How well do first-principles methods describe BaNd2MnS5 (I4/mcm)?

Lattice constant a. In the lab it is 7.858 Å (diffraction). Calculations give 7.912 Å with PBE.

Volume. Measurements give 23.64 Å³/atom (diffraction). Calculations give 23.76 Å³/atom with PBE and 23.94 Å³/atom with r2SCAN.

Lattice constant c. In the lab it is 13.781 Å (diffraction). Calculations give 13.66 Å with PBE.